Pb3SnO4 [Pmm2], sheet, 2 layers / rev-vdW-DF2 / mean distance to the closest neighbouring atom: 2.268 Å / z_max − z_min of the atomic positions: 7.564 Å / average spacing between adjacent layers: 5.120 Å
tetragonal CuZr2Sb3 [#115], Vac_Sb^0 (5-fold site), 24-atom cell / DFT (PBEsol) / average outward movement of the atoms coordinating the defect site: 0.031 Å / largest displacement of a host atom: 0.084 Å
zinc-blende NbN / PET-OMat-S (machine-learned potential) / E_f: -0.7 eV atom⁻¹; vs measured: NbN (phase not stated): formation enthalpy = -235.1 kJ/mol, or -1.218 eV/atom (298 K)
SnBi, thin (001)-oriented layer, about 10 Å thick, with Zn for the outermost Sn / DFT (PBE) / calculated band-gap energy: 0.0 eV
monoclinic H2MnO2 [#12], H_i^0, 30-atom cell / rev-vdW-DF2 / largest displacement of a host atom: 0.771 Å
tetragonal PdNi2 [#139], Au_Ni, 1 in 18 / DFT (PBE) / a-axis length: 2.673 Å / lattice parameter c: 10.71 Å / mean dopant-site bond length (CN = 12): 2.668 Å / change in cell volume per atom: 2.170 %
PdSe2 [Pa-3], (001) surface, 6.2 Å film / DFT (PBEsol) / electron work function: 5.0 eV; vs measured: PdSe2 (puckered pentagonal layered, Pbca): work function = 4.88 eV (film, 20 layers, Kelvin probe force microscopy)
cubic ordered ZnSe0.25S0.75 [#215] / Stillinger-Weber (force field) / mixing energy relative to ZnS and ZnSe in the F-43m structure: 11.78 meV atom⁻¹